Experiment gives Mn2BaSb2 (I4/mmm) a band gap of 0.41 eV (tetragonal ThCr2Si2-type, four-probe electrical resistivity). According to HSE06, Mn$_2$BaSb$_2$ (I4/mmm) has a calculated band gap of 0.8 eV.
According to r²SCAN, NiSrP (P6$_3$/mmc) has a resistivity at 300 K of a square wire 8 nm wide in r2SCAN of 21.0 μΩ cm.